DFT results

Q: What does DFT (LDA) give for a Zn atom occupying a Tl lattice site (Zn_Tl) in BaTl2S2 (R-3m) (1 out of 14)?
A: The computed largest E_g near the Fermi energy is 0.864 eV and the computed E_gap (HOMO-LUMO) is 0.068 eV.

Q: What does B1WC give for an In atom occupying a Sn lattice site (In_Sn) in Sr2SnO4 (Cmce) (1 out of 4)?
A: The computed largest E_g near the Fermi energy is 3.440 eV, the computed E_gap (HOMO-LUMO) is 0.000 eV, the total spin moment m_s of the cell is 1 Bohr magnetons and the largest atomic spin magnetic moment is 0.188 Bohr magnetons.
In the lab, undoped Sr2SnO4 (Cmce) shows an optical gap of 4.6 eV (roughly, at an unstated temperature, by optical absorption).

Task: estimate the DFT-HSE06 result for a Zn atom occupying an Au lattice site (Zn_Au) in LiAuP2 (C2/m) (1 out of 12).
Answer: computed largest E_g near the Fermi energy 0.575 eV and computed E_gap (HOMO-LUMO) 0.000 eV

Task: estimate the DFT-r2SCAN result for Gd6AsO8 (P3) (middle pair).
Answer: computed largest E_g near the Fermi energy 0.811 eV and computed E_gap (HOMO-LUMO) 0.000 eV

Q: What does DFT-HSE06 give for Li2MgGeTe4 (I-4)?
A: The computed largest E_g near the Fermi energy is 1.946 eV and the computed E_gap (HOMO-LUMO) is 1.946 eV.

Task: estimate the DD-RSH-CAM result for neutral interstitial O (O_i) in Sn2GeSiO8 (Imm2) (36 atoms/cell).
Answer: computed largest E_g near the Fermi energy 5.695 eV and computed E_gap (HOMO-LUMO) 5.695 eV

Task: estimate the DFT-r2SCAN result for Ga substituting for Ge in Na2GeS3 (P21/c) (25% Ga).
Answer: computed largest E_g near the Fermi energy 2.837 eV and computed E_gap (HOMO-LUMO) 0.000 eV

Task: estimate the DD-PBE0 result for LiFeC2O6 (R-3) (remark: not the ground state).
Answer: computed largest E_g near the Fermi energy 3.579 eV, computed E_gap (HOMO-LUMO) 3.579 eV and largest atomic spin magnetic moment 4.197 Bohr magnetons

Q: What does DFT-PBEsol give for Nb substituting for Ge in ilmenite-type ZnGeO3 (R-3) (25% Nb)?
A: The computed largest E_g near the Fermi energy is 2.396 eV and the computed E_gap (HOMO-LUMO) is 0.000 eV.

Q: What does r2SCAN0 give for zinc-blende ZnO?
A: The computed largest E_g near the Fermi energy is 3.429 eV and the computed E_gap (HOMO-LUMO) is 3.429 eV.
Measurements on it find a band gap of 3.27 eV (zinc blende).

Q: What does DD-r2SCANH give for a Mo atom occupying a La lattice site (Mo_La) in delafossite LaCuO2 (1 out of 13) (remark: doubtful)?
A: The computed largest E_g near the Fermi energy is 3.049 eV.

Q: What does DD-PBE0 give for a S atom occupying an O lattice site (S_O) (site 3 of 3) in KLaTi2O6 (Amm2) (1 out of 24)?
A: The computed largest E_g near the Fermi energy is 3.380 eV and the computed E_gap (HOMO-LUMO) is 3.380 eV.

Task: estimate the DFT-HSE06 result for Sc6AlN7 (Immm).
Answer: computed largest E_g near the Fermi energy 1.134 eV and computed E_gap (HOMO-LUMO) 1.134 eV

Q: What does DFT-HSE06 give for Ac2ZnMnO6 (C2/m)?
A: The computed largest E_g near the Fermi energy is 2.844 eV, the computed E_gap (HOMO-LUMO) is 2.844 eV and the largest atomic spin magnetic moment is 2.752 Bohr magnetons.

Task: estimate the HSEsol result for Au substituting for Ag (site 2 of 2) in Ag2CuPTe4 (I-4) (1 in 8).
Answer: computed largest E_g near the Fermi energy 0.465 eV and computed E_gap (HOMO-LUMO) 0.465 eV

Task: estimate the DFT-r2SCAN result for LiFeTi2O6 (R3) (remark: not the ground state).
Answer: computed largest E_g near the Fermi energy 1.826 eV and computed E_gap (HOMO-LUMO) 1.826 eV

Q: What does DFT-HSE06 give for Sb substituting for Se (site 2 of 2) in Pb8SSe6Te (Cmmm) (1 in 12)?
A: The computed largest E_g near the Fermi energy is 0.332 eV and the computed E_gap (HOMO-LUMO) is 0.000 eV.

Task: estimate the DFT-r2SCAN result for a neutral Sc vacancy (V_Sc) (next to 5 Br and 1 Ni) in Sc7NiBr12 (R-3) (40 atoms/cell).
Answer: computed largest E_g near the Fermi energy 0.303 eV and computed E_gap (HOMO-LUMO) 0.000 eV

Task: estimate the AK13 result for a Pt atom occupying a Cd lattice site (Pt_Cd) in B1 CdSe (1 out of 27).
Answer: computed largest E_g near the Fermi energy 0.349 eV and computed E_gap (HOMO-LUMO) 0.000 eV
As measured, undoped CdSe (phase not stated) has a band gap of 1.73 eV (bulk macrocrystals).

Q: What does r2SCAN+D4 give for Sr2CuO2Cl (R-3m)?
A: The computed largest E_g near the Fermi energy is 2.865 eV and the computed E_gap (HOMO-LUMO) is 2.865 eV.

Task: estimate the DFT-HSE06 result for Si substituting for Ni (site 2 of 2) in α-NiMoO4 (C2/m) (1 in 4) (remark: doubtful).
Answer: computed largest E_g near the Fermi energy 1.859 eV, computed E_gap (HOMO-LUMO) 1.161 eV, total spin moment m_s of the cell 4 Bohr magnetons and largest atomic spin magnetic moment 1.695 Bohr magnetons
When undoped NiMoO4 (C2/m) is measured, the optical gap is 2.81 eV (powder, UV-Vis diffuse reflectance).

Q: What does DFT-HSE06 give for V substituting for Te (3-fold site) in Ga2Te5 (I4/m) (1 in 20)?
A: The computed largest E_g near the Fermi energy is 0.623 eV, the computed E_gap (HOMO-LUMO) is 0.623 eV, the total spin moment m_s of the cell is 3 Bohr magnetons and the largest atomic spin magnetic moment is 2.642 Bohr magnetons.
In experiments on Ga2Te5 (I4/m), the smallest direct gap is 1.36 eV (film, optical absorption corrected for scattering).

Q: What does ωB97X give for chalcopyrite MgSiP2 (I-42d)?
A: The computed largest E_g near the Fermi energy is 6.529 eV and the computed E_gap (HOMO-LUMO) is 6.529 eV.
When it is measured, the band gap is 2.34 eV (chalcopyrite, UV-vis-NIR transmittance).

Q: What does DFT-PBEsol give for Rb2OsO2F4 (C2/m)?
A: The computed largest E_g near the Fermi energy is 2.172 eV and the computed E_gap (HOMO-LUMO) is 1.188 eV.

Task: estimate the DFT-r2SCAN result for a Sb atom occupying a Si lattice site (Sb_Si) in TiSiC2 (P63mc) (1 out of 8).
Answer: computed largest E_g near the Fermi energy 1.247 eV and computed E_gap (HOMO-LUMO) 0.000 eV

Task: estimate the mBJ result for a neutral Se antisite on the Te site (Se_Te) in Rb2TeSe2 (Cc) (30 atoms/cell).
Answer: computed largest E_g near the Fermi energy 1.329 eV and computed E_gap (HOMO-LUMO) 1.329 eV

Q: What does DD-r2SCANH give for Mg2HfSnO6 (R3)?
A: The computed largest E_g near the Fermi energy is 7.039 eV and the computed E_gap (HOMO-LUMO) is 7.039 eV.

Q: What does DFT-HSE06 give for a Nb atom occupying a Pt lattice site (Nb_Pt) in 1T-PtS2 (P-3m1) (1 out of 9) (remark: doubtful)?
A: The computed largest E_g near the Fermi energy is 0.650 eV.
As measured, undoped PtS2 (P-3m1) has a band gap of 0.95 eV (layer-type structure).

Q: What does DFT-HSE06 give for an Al atom occupying a B lattice site (Al_B) in CuBSSe (I212121) (1 out of 10)?
A: The computed largest E_g near the Fermi energy is 2.651 eV and the computed E_gap (HOMO-LUMO) is 2.651 eV.

Q: What does DFT-HSE06 give for YInO3 (P63cm)?
A: The computed largest E_g near the Fermi energy is 3.603 eV and the computed E_gap (HOMO-LUMO) is 3.603 eV.
When YInO3 (P63cm) is measured, the band gap is 3.8 eV (powder, diffuse reflectance edge).

Q: What does HISS give for Ir substituting for Nb in BaNb2O6 (Pbam) (1 in 8)?
A: The computed largest E_g near the Fermi energy is 2.372 eV, the computed E_gap (HOMO-LUMO) is 2.372 eV, the total spin moment m_s of the cell is 2 Bohr magnetons and the largest atomic spin magnetic moment is 1.059 Bohr magnetons.
In the lab, undoped BaNb2O6 (C2221) shows a band gap of 3.84 eV (powder, diffuse reflectance).

Task: estimate the HISS result for Cs3Bi2Cl9 (P321).
Answer: computed largest E_g near the Fermi energy 4.364 eV and computed E_gap (HOMO-LUMO) 4.364 eV
In the lab, Cs3Bi2Cl9 (Pnma) shows an optical gap of 3.02 eV (UV-vis absorption).